B2 AlNi / r2SCAN / cell volume per atom: 11.7 Å³ per atom [observed: volume 11.96 Å³/atom (diffraction)]
SnGe (No. 44), ε_biax = +2% in the (010) plane, all other strains zero / r2SCAN / strain energy: 8.499 meV/atom / direction-averaged in-plane stress σip (positive for tension): 2.249 GPa
Pd3Ni3GeSi2 (No. 174) / PBE / cell volume per atom: 13.1 Å³ per atom
indium gallium zinc oxide (InGaZnO4) (No. 160) / RPBE (remark: doubtful) / harmonic mean of the directional hole effective masses: 1.134 m_0
InGaSe2, sheet / PBEsol / a-axis lattice constant: 3.862 Å / average nearest-neighbor distance: 2.554 Å / vertical height h between the lowest and highest atoms: 5.093 Å / shortest Ga–neighbor distance in the first coordination shell: 2.500 Å / maximum distance from Ga to its first-shell neighbors: 2.606 Å
Cu2H2OS (Pm), -0.8% biaxial strain in the (001) plane / PBE / strain energy: 0.308 meV/atom / direction-averaged in-plane stress σip (positive for tension): -0.419 GPa
SiGe (No. 186), (0001) plane strained biaxially by -3% / PET-OMat-S (machine-learned potential) / cell volume per atom: 20.9 Å³ per atom
Janus SnSSe (No. 156) / PBE+D3(BJ) / cell volume per atom: 24.0 Å³ per atom
wolframite-type magnesium wolframate (No. 13), (010) plane strained biaxially by -2% / r2SCAN / effective mass of electrons: 1.89 m_0
magnesium monosulfide (MgS) (No. 216) / r2SCAN+D4 / bulk modulus K: 62 GPa [observed: MgS (Fm-3m): bulk modulus 78.9 GPa (powder, high-pressure equation of state)]
VS2, sheet, +1.2% biaxial strain in its plane / r2SCAN (remark: doubtful) / E_vac − EF: 5.51 eV
AgBiO2 (No. 166) / MACE-MPA-0 (machine-learned potential) / heat of formation: -0.78 eV/atom
InB2Sb3 (No. 156), 1.5 GPa / r2SCAN / cell volume per atom: 22.9 Å³ per atom
InAlGa2S6 (Cm), +0.75% uniaxial strain along [010] / PBEsol / cell volume per atom: 20.0 Å³ per atom
In2GaAlO6 (No. 8) / MACE-MPA-0 (machine-learned potential) / cell volume per atom: 12.0 Å³ per atom
WTaSi2 (No. 26) / PBEsol / heat of formation: -0.27 eV/atom